Simulation summary

With rVV10, we obtain for ZrHf2SeTe5 (P3m1) (at 6 GPa) a density of states within about 0.2 eV of the Fermi energy of 0.306 states/eV per atom. Measurements on ZrGeO4 (scheelite type, I41/a) at ambient pressure find a = 4.87, c = 10.57 Å. Calculations on ZrGeO4 (I41/a) (at 15 GPa) with PBEsol yield a lattice constant a of 4.787 Å, a lattice parameter c of 10.27 Å, a ρ_calc of 6.430 g/cm³, an avg. NN distance rNN of 1.815 Å, a shortest center-to-vertex distance in the Zr coordination polyhedron of 2.108 Å and a longest Zr bond length in the first coordination shell of 2.199 Å. Experimentally, NiTe (P63/mmc) has a volume of 18.15 Å³/atom (diffraction). Calculations on NiTe (R-3m) with rVV10 yield a mean atomic volume of 22.2 Å^3/atom. Calculations on TiZr4TaN6 (P4mm) with r2SCAN+D3(BJ)-ATM yield a mean atomic volume of 11.4 Å^3/atom. With r²SCAN, we obtain for GaNi4Nb (C2/m) (+1% biaxial strain in the (010) plane) a lowest ω_opt(Γ) (< 0 if imaginary) of 111.2 cm^-1. Calculations on LaAuZn (P-6m2) with TM yield a mean atomic volume of 22.5 Å^3/atom. With r²SCAN, we obtain for ScY2MgO (P4/mmm) a density of states within about 0.2 eV of the Fermi energy of 0.783 states/eV per atom. Calculations on HgLaMg2P3 (P6_3/mmc) with optB86b-vdW (remark: doubtful: it includes the strain energy of another functional's geometry) yield a ΔHf of -0.75 eV atom⁻¹. With r²SCAN, we obtain for GaAuSe2 (I-42d) a mean atomic volume of 24.5 Å^3/atom. Calculations on GaInCdSe2Te2 (C2) with PBEsol (remark: doubtful) yield a static k value of 12.3. With optB88-vdW+U, we obtain for VMgI4 (R-3m) (+1.2% uniaxial strain along [11-20]) a maximum spin magnetic moment on a single atom of 2.735 Bohr magnetons. With AM05, we obtain for Ti3Si (Cmcm) a density of states within about 0.2 eV of the Fermi energy of 0.924 states/eV per atom. Calculations on NiSrF6 (R-3m) (-3% biaxial strain in the (11-20) plane) with r²SCAN yield a calculated band gap Eg of 2.09 eV. With r²SCAN, we obtain for Ca4MgTe2S3 (Imm2) a mean atomic volume of 25.8 Å^3/atom. As measured, MgGeP2 (sphalerite, F-43m) has a band gap of 2.0 eV. Calculations on chalcopyrite MgGeP2 with HSE06 yield a calculated band gap Eg of 2.13 eV. Calculations on TaTe2H (R3m) with rVV10 yield a lowest ω_opt(Γ) (< 0 if imaginary) of 103.8 cm^-1.